DFT results

[TPSS] half-Heusler MnCoTe, ε = +3% along [111], all other strain components zero: net magnetic moment = 1.33 μB per atom
[LDA] Ba2FeWO6 [Fm-3m]: density of states within about 0.2 eV of the Fermi level = 0.251 states/eV per atom, spin polarisation near the Fermi level = -100 %, largest spin moment on one atom = 3.606 μB [experiment: Ba2FeWO6 (I4/m): ordered moment 3.49 μB (for Fe, 10 K, neutron powder diffraction)]
[PBEsol+DMFT] PtRhAl₂ [#225]: largest lasting moment of a d shell in the paramagnet = 0.119 μB, largest instantaneous moment of a d shell = 1.107 μB, mass enhancement of the quasiparticles = 1.092
[r²SCAN] CdSbS₂Br [#12]: mean distance from the Sb site to its 5 nearest neighbours = 2.747 Å
[r²SCAN] MgInGaO₄ [#160], ε_biax = -3% in the (0001) plane: lattice constant a = 3.242 Å, lattice constant c = 26.02 Å, density = 5.739 g/cm³, mean distance to the nearest neighbour = 1.964 Å, shortest distance from O to its first shell of neighbours = 1.873 Å, longest distance from O to its first shell of neighbours = 2.171 Å
[GGA-PBEsol] Ta₄CuAl₃ [#156]: formation energy = 0.04 eV per atom
[MS0] Mo₆As₅P [#189]: density of states within about 0.4 eV of the Fermi level = 0.409 states/eV per atom
[LDA] Ta₂WGeSi₅ [#5] (remark: doubtful: it includes the strain energy of another functional's geometry): formation energy = -0.43 eV per atom
[HSE06+D3(BJ)] V₃S₂Se₃Te [#8]: calculated band gap = 0.36 eV
[PET-OMAD-S (machine-learned potential)] BeTe (beryllium telluride) [#216], ε_biax = +2.4% in the (110) plane: energy relative to the unstrained cell = 10.22 meV/atom, mean in-plane stress, positive in tension = 2.985 GPa
[MS0] ZnHfN₂ [#166]: calculated smallest direct gap = 2.441 eV
[GGA-PBEsol] ZrCuPdAu [#47]: lowest optical phonon at the zone centre (negative if imaginary) = 53.92 cm⁻¹
[MACE-MPA-0 (machine-learned potential)] Mg₂Pb₂SnS₅ [#160], ε_[0001] = +2.4%, uniaxial: volume = 23.1 Å³ per atom
[GGA-PBEsol] MgSn2O5 [Cmcm]: volume = 13.1 Å³ per atom
[rev-vdW-DF2] Y₄TeSe₃At₄ [#8]: hole mass (harmonic mean over directions) = 0.487 m_e
[r²SCAN] Cs₂CdGeS₄ [#82]: mean electron effective mass = 0.48 electron masses